formula; symmetry; system; functional; remark; result; experimental value
As2S2Se; R3m; -; DD-RSH-CAM; -; calculated smallest direct gap 1.096 eV; -
Zn5SeTe4; I-4m2; -; DFT (r2SCAN); -; hole mass (harmonic mean over directions) 0.251 m_e; -
CaIn2BaCl6; R3; -; DFT (PBEsol); -; volume 33 Å³/atom; -
KRb3Li4Te4; I4mm; -1.5% biaxial strain in the (001) plane; hybrid DFT (HSE06); -; calculated band gap 3.1 eV; -
CdPb₂Se₄Sn; P3m1; -; hybrid DFT (HSE06); -; calculated band gap 1.3 eV; -
FeNiPd₂; P2/m; -; r²SCAN+SOC; -; "density of states within about 0.2 eV of the Fermi level 0.735 states/eV per atom; largest spin moment on one atom 3.274 μB; largest orbital moment on one atom, in size 0.053 μB"; -
CoIr₂Nb; Amm2; -; DFT (r2SCAN); -; elastic Debye temperature 443.9 K; -
CGe₄Si₇; Pm; -; DFT (r2SCAN); -; formation energy 0.2 eV/atom; -
TaWMo2Se8; P-6m2; +3% biaxial strain in the (0001) plane; DFT (r2SCAN); -; calculated band gap 0.0 eV; -
scandium(III) sulfide; Fddd; +0.8% uniaxial strain parallel to [001]; LC-ωPBE; -; calculated band gap 6.7 eV; unstrained Sc2S3 (Fddd): band gap 2.8 eV
CoNi4Al5; P3m1; -; hybrid DFT (HSE06); -; "density of states within about 0.2 eV of the Fermi level 0.305 states/eV per atom; spin polarisation near the Fermi level -17.51 %; largest spin moment on one atom 1.817 μB"; -
Hf₃N₈Si₃; C2; -; DFT (PBEsol); -; calculated smallest direct gap 1.755 eV; -
C₂N₂Te₃; Pnma; -; r²SCAN+D3(BJ); doubtful; hole mass (harmonic mean over directions) 0.855 m_e; -
cubic perovskite cesium lead chloride; -; -0.5% biaxial strain parallel to (001); CHGNet 0.3.0 (machine-learned potential); -; volume 38 Å³/atom; unstrained CsPbCl3 (Pm-3m): volume 35.22 Å³/atom (diffraction)
C₆H₆BrN; P2₁/m; at 1.5 GPa; rVV10; doubtful; hole mass (harmonic mean over directions) 3.253 m_e; -
Co3Sb; Pm-3m; -; vdW-DF-cx; -; "density of states within about 0.2 eV of the Fermi level 1.378 states/eV per atom; mean Fermi velocity 1.398 10⁵ m/s; shear modulus (Hill average) 114.6 GPa; Young's modulus (Hill average) 291.2 GPa; elastic constant C11 323.0 GPa; elastic constant C12 155.9 GPa"; -